First-principles data

1. wurtzite indium(III) arsenide (space group P63mc): GGA-PBEsol (remark: without LO-TO splitting) ω_max(Γ) 210 cm-1 [experiment: InAs (P63mc): highest zone-centre phonon = 217.2 cm⁻¹ (nanostructure, 78 K, Raman scattering)]
2. Ag1 Al1 Co1 (space group I4mm), under biaxial strain of +3% in the (001) plane: GGA-PBEsol (remark: without LO-TO splitting) ω_max(Γ) 305 cm-1
3. D019 Ti3Ga (space group P63/mmc): PET-OMat-S (machine-learned potential) (remark: without LO-TO splitting) ω_max(Γ) 270 cm-1
4. Pb1 Sn1 (space group F-43m): PET-OMat-S (machine-learned potential) (remark: without LO-TO splitting) ω_max(Γ) 134 cm-1
5. O6 Te1 W1 (space group P4mm): PET-OMAD-S (machine-learned potential) (remark: without LO-TO splitting) ω_max(Γ) 946 cm-1
6. anatase hafnia, under biaxial strain of +1% in the (001) plane: vdW-DF (remark: without LO-TO splitting) ω_max(Γ) 606 cm-1 [experiment: unstrained HfO2 (monoclinic, P21/c): highest zone-centre phonon = 774 cm⁻¹ (highest Raman-active mode, Raman spectroscopy)]
7. CHf2O6 (space group C2): MACE-MPA-0+D3(BJ) (machine-learned potential) (remark: without LO-TO splitting) ω_max(Γ) 960 cm-1
8. Al1 P2 Sb1 (space group R3m): MACE-MPA-0 (machine-learned potential) (remark: without LO-TO splitting) ω_max(Γ) 380 cm-1